compound & symmetry & system & method & remark & calculated lowest direct band-gap energy E$_{dir}$ [eV] & expt. \\
\hline
ordered SnS$_{1.75}$Se$_{0.25}$ & P3m1 & - & hybrid DFT (HSE06) & - & 1.821 & - \\
GeO2 & I41/amd & - & PW91 & - & 2.460 & GeO2 (rutile, P42/mnm): band gap 4.6 eV (single crystal, spectroscopic ellipsometry) \\
TlScSe$_2$ & R$\bar{3}$m & - & HSE03 & - & 1.660 & - \\
Bi$_5$AsSe$_4$Te$_5$ & P3m1 & - & DFT (LDA) & - & 0.151 & - \\
ordered Ga$_{0.5}$Sc$_{0.5}$N & P3m1 & constrained to the GaAlN$_2$ lattice & DFT (PBE) & - & 3.209 & - \\
wurtzite cadmium selenide & - & - & GW (G0W0@PBE) & - & 1.309 & band gap 1.75 eV (n-type) \\
HfWO5 & Pmc21 & - & HSEsol & - & 1.854 & - \\
cooperite (platinum monosulfide) & - & ε$_{biax}$ = +1.5% in the (100) plane & DFT (PBE) & - & 0.242 & PtS (tetragonal, B17, P42/mmc): band gap 0.64 eV (polycrystal, thermal gap, p-type) \\
LaTaO$_4$ (lanthanum tantalate) & Cmmm & - & hybrid DFT (HSE06) & - & 4.303 & - \\
AlB$_2$N$_3$ & Fmm2 & pressure: 0.5 GPa & rev-vdW-DF2 & - & 2.267 & - \\
rock-salt lanthanum nitride & - & ε$_{biax}$ = +2% in the (001) plane & DFT (r2SCAN) & doubtful: the gap is so narrow that the bands may be crossed or inverted & 0.087 & - \\
CuMgP & Pnma & +2% (100) biaxial strain, out-of-plane dimension fixed & WC & doubtful: the gap is so narrow that the bands may be crossed or inverted & 0.507 & - \\